First-principles data

ordered In0.25Ga0.75Se0.75S0.25 (P3m1) was studied in PBE+D3(BJ), where its orientationally averaged effective hole mass (harmonic average) equals 0.201 m_0, its Voigt–Reuss–Hill shear modulus equals 18.62 GPa, its polycrystalline Young's modulus (Hill) equals 46.38 GPa, its elastic stiffness coefficient c11 equals 85.94 GPa and its elastic stiffness coefficient c12 equals 24.50 GPa.

Within DFT-PBEsol, ordered Hf0.25Zr0.5Ti0.25O2 (Pm) (under uniaxial strain of +3.6% in the [100] direction, other dimensions fixed) is found to have an average nearest-neighbor distance of 1.957 Å, a minimum distance from Zr to its nearest neighbors of 1.970 Å and a longest center-to-vertex distance in the Zr coordination polyhedron of 2.150 Å.

Within DFT (LDA), Zr2CN (Pmmn) is found to have a formation energy per atom of -1.5 eV atom⁻¹.

Within DFT (r2SCAN), Mo2CSi (R-3m) is found to have a formation energy per atom of -0.1 eV atom⁻¹.

Within DFT-PBEsol, ordered ScGa0.5Al0.5O3 (P-6m2) (-3.6% equibiaxial strain in (0001), other strain components zero) is found to have an average nearest-neighbor distance of 1.897 Å, a minimum distance from O to its nearest neighbors of 1.811 Å and a longest center-to-vertex distance in the O coordination polyhedron of 2.074 Å.

When Mo0.5Ru0.5 (alloy) is measured, the band gap is 0 eV (a metal, no gap). RuMo (R-3m) was studied in SCAN, where its calculated bandgap energy equals 0.0 eV.

An isolated sheet of ZrNBr (in the unit cell of ZrNCl) was studied in DFT-PBEsol, where its average nearest-neighbor distance equals 2.363 Å, its vertical distance between the top and bottom atoms equals 6.556 Å and its mean Br-site bond distance (CN = 6) equals 3.019 Å.

rhombohedral BaTiO3 (R3m) (+1.5% biaxial strain in the (0001) plane) was studied in DFT-PBE, where its strain energy equals 4.935 meV/atom and its average in-plane stress (σ_xx + σ_yy)/2 (tensile > 0) equals 3.704 GPa.

Ge2CO6 (C222) (on the lattice of Si2CO6) was studied in DFT-PBE, where its electron effective mass m* equals 0.52 m_0.

Within rVV10, AlInAs2 (P-3m1) (at 3 GPa) is found to have a lattice parameter a of 3.952 Å, a unit cell dimension c of 14.61 Å, a mass density of 4.901 g cm⁻³, an average nearest-neighbor distance of 2.583 Å, a minimum distance from Al to its nearest neighbors of 2.406 Å and a longest center-to-vertex distance in the Al coordination polyhedron of 2.406 Å.

Within PBEsol+D3(BJ)-ATM+SOC, InTaSe4 (Cmmm) is found to have a density of states N(E) averaged over approximately E_F ± 0.2 eV of 0.224 states/eV per atom.

Ga3B3N4As2 (P-6m2) (in the unit cell of Ga3B3N4P2) was studied in rev-vdW-DF2, where its calculated bandgap energy equals 0.0 eV.

Within DFT-PBEsol, TiVCSi (R3m) is found to have a formation energy per atom of -0.6 eV atom⁻¹.

Within PBE+D3(BJ), LiAgSe (P4/nmm) (biaxial ε_∥ = +1%, (001) plane) is found to have a calculated E_g^dir of 0.982 eV.

Within DFT-PBE, FePd (R-3m) (biaxial ε_∥ = -2%, (10-10) plane) is found to have a mean atomic volume of 14 Å^3/atom.

Within DFT (r2SCAN), HfZrTiSe6 (P3m1) is found to have a density of states N(E) averaged over approximately E_F ± 0.2 eV of 0.373 states/eV per atom.

VNbCN (P3m1) (biaxial ε_∥ = +3%, (11-20) plane) was studied in PET-OMat-S (machine-learned potential), where its mean atomic volume equals 10 Å^3/atom.

Within DFT (LDA), Ti2GeSi (P4/mmm) is found to have a mean atomic volume of 14 Å^3/atom.

Within DFT-PBE, ZrVMoN3 (P3m1) (at 4.5 GPa) is found to have a density of states N(E) averaged over approximately E_F ± 0.2 eV of 0.591 states/eV per atom.

Within r2SCAN+D3(BJ)-ATM, Ti5Se4 (I4/m) (+1.5% biaxial strain in the (001) plane) is found to have a density of states N(E) averaged over approximately E_F ± 0.2 eV of 0.750 states/eV per atom.

Within HSEsol, Cd4Hg2SeS5 (P3m1) (biaxial ε_∥ = +4.5%, (11-20) plane) (remark: doubtful: the step to a band edge, which was taken from another method's bands, may not hold here) is found to have a calculated E_g^dir of 0.581 eV.

As measured, InSb (F-43m) has a volume of 34.12 Å³/atom (diffraction). wurtzite InSb was studied in DFT-PBEsol, where its mean atomic volume equals 35 Å^3/atom.

CuSnPbBr6 (P312) (pressurized to 8 GPa) was studied in DFT-PBEsol, where its density of states N(E) averaged over approximately E_F ± 0.2 eV equals 0.206 states/eV per atom.

Within RPBE, ordered NiGe0.5Si0.5 (P21/m) (pressurized to 2 GPa) is found to have a DOS(E_F) of 0.261 states/eV per atom.

Within PBE+D3(BJ), ordered MoSSe0.5Te0.5 (P3m1) (biaxial ε_∥ = -1.5%, (0001) plane) is found to have a strain component in the direction normal to (0001) of 0.583 %.

Within DFT (LDA), Ga2Ge4O11 (P-1) is found to have an orientationally averaged effective hole mass (harmonic average) of 3.718 m_0.

WTi3O8 (C2/m) (biaxial ε_∥ = +1%, (001) plane) was studied in DFT-PBEsol (remark: doubtful), where its strain energy equals 1.747 meV/atom and its average in-plane stress (σ_xx + σ_yy)/2 (tensile > 0) equals 2.913 GPa.

Experiment gives HfTiO4 (orthorhombic, Pbcn) an optical gap of 3.42 eV (nanostructure, nanocrystalline sputtered film, allowed indirect transition, optical transmission). Within DFT-PBEsol, HfTiO4 (C2/m) (-1.5% uniaxial strain along [010]) is found to have a calculated bandgap energy of 2.8 eV.

Within DFT (LDA), Mg4YNbO8 (I-4) (remark: doubtful: it includes the strain energy of another functional's geometry) is found to have a formation energy per atom of -3.0 eV atom⁻¹.

Within DFT-PBE, Ho2NiAs2 (P63/mmc) (remark: 4f levels left out) is found to have a calculated gap between occupied and unoccupied bands at the sampled k-points (may overestimate the band gap, reported as 0 below 0.1 eV) of 0.00 eV.

Within r2SCAN+rVV10, Pb3S2Te (Cmcm) is found to have a formation energy per atom of -0.6 eV atom⁻¹.

PbB2GeO6 (R-3) was studied in DFT-PBEsol, where its mean atomic volume equals 11 Å^3/atom.